Calculated properties

Compound	Symmetry	System	lab value	Theory	Remark	Result
KClF<sub>2</sub>	R-3m, no. 166	-	-	HSE06	-	cell parameter a 4.338 Å; unit-cell parameter c 17.34 Å; ρ 1.984 g/cm³; mean nearest-neighbour (NN) spacing 2.065 Å; shortest interatomic distance d<sub>min</sub> 1.849 Å
BaPt<sub>2</sub>AsSb	P2<sub>1</sub>/m, no. 11	-	-	r2SCAN	-	cell parameter a 4.738 Å; unit-cell edge length b 4.678 Å; unit-cell parameter c 10.26 Å; ρ 10.58 g/cm³; mean nearest-neighbour (NN) spacing 2.765 Å; conventional unit-cell parameter β 91.54 deg
Au<sub>3</sub>Cu<sub>5</sub>	Cmmm, no. 65	-	-	r2SCAN	-	cell parameter a 7.474 Å; unit-cell edge length b 7.722 Å; unit-cell parameter c 3.833 Å
Cu<sub>2</sub>MnZrS<sub>4</sub>	Fmm2, no. 42	Cd substituting for Cu, 1-in-8 replacement	-	PBEsol	-	cell parameter a 7.655 Å; unit-cell edge length b 7.656 Å; unit-cell parameter c 10.60 Å; average distance from the impurity site to the 4 nearest atoms 2.525 Å; relative change in volume per atom 0.037 %
Y3Mn2Ge7	Cmmm	Si substituting for Ge (site 2 of 4), 7.14% Si	-	r2SCAN	-	cell parameter a 4.221 Å; unit-cell edge length b 24.93 Å; unit-cell parameter c 4.249 Å; avg. dopant–NN distance 2.253 Å; relative change in volume per atom -0.502 %
Ti<sub>3</sub>SnO<sub>8</sub>	P2, no. 3	F substituting for O (site 2 of 4), 1-in-32 replacement	-	r2SCAN	-	cell parameter a 4.601 Å; unit-cell edge length b 5.591 Å; unit-cell parameter c 5.000 Å; average distance from the impurity site to the 3 nearest atoms 2.153 Å; relative change in volume per atom 0.657 %
corundum-type titanium(III) oxide	R-3c, no. 167	Sc substituting for Ti, 1-in-16 replacement	-	r2SCAN	-	cell parameter a 5.103 Å; unit-cell parameter c 13.82 Å; average distance from the impurity site to the 6 nearest atoms 2.099 Å; relative change in volume per atom 0.742 %
calcium stannate	R-3, no. 148	-	a = 5.487, c = 15.287 Å (diffraction)	r2SCAN	-	cell parameter a 5.502 Å; unit-cell parameter c 15.30 Å
Au<sub>3</sub>GaAl<sub>2</sub>	P2<sub>1</sub>/m, no. 11	-	-	r2SCAN	-	cell parameter a 6.276 Å; unit-cell edge length b 3.466 Å; unit-cell parameter c 9.681 Å
Fe2Ge	P-62m	-	-	r2SCAN	doubtful: the cell's symmetry or starting geometry may have kept it from a lower structure	cell parameter a 6.521 Å; unit-cell parameter c 3.054 Å
Ru<sub>2</sub>Co<sub>3</sub>Cu<sub>5</sub>	P-6m2, no. 187	Fe substituting for Ru, x_Fe = 16.7%	-	r2SCAN	-	cell parameter a 2.565 Å; unit-cell parameter c 20.62 Å; average distance from the impurity site to the 12 nearest atoms 2.546 Å; relative change in volume per atom -0.647 %
Ca5Au2Sn	Fmmm	Zn substituting for Au, 1 in 8	-	r2SCAN	-	cell parameter a 11.18 Å; unit-cell edge length b 11.23 Å; unit-cell parameter c 14.91 Å; average distance from the impurity site to the 9 nearest atoms 3.114 Å; relative change in volume per atom 0.445 %
germanium nitride	I4<sub>1</sub>/amd, no. 141	-	-	r2SCAN	-	cell parameter a 5.815 Å; unit-cell parameter c 8.223 Å
La<sub>5</sub>Rh<sub>2</sub>In	Fmmm, no. 69	Pd substituting for Rh, 1-in-8 replacement	-	PBEsol	-	cell parameter a 11.38 Å; unit-cell edge length b 11.22 Å; unit-cell parameter c 13.96 Å; average distance from the impurity site to the 9 nearest atoms 3.103 Å; relative change in volume per atom 0.249 %
ZrPtGa	P-62c, no. 190	Hf substituting for Zr, 1-in-12 replacement	-	r2SCAN	-	cell parameter a 7.152 Å; unit-cell parameter c 7.119 Å; average distance from the impurity site to the 15 nearest atoms 3.111 Å; relative change in volume per atom -0.154 %
MgZnO<sub>2</sub>	P-42<sub>1</sub>m, no. 113	-	-	HSE06	-	cell parameter a 4.564 Å; unit-cell parameter c 9.125 Å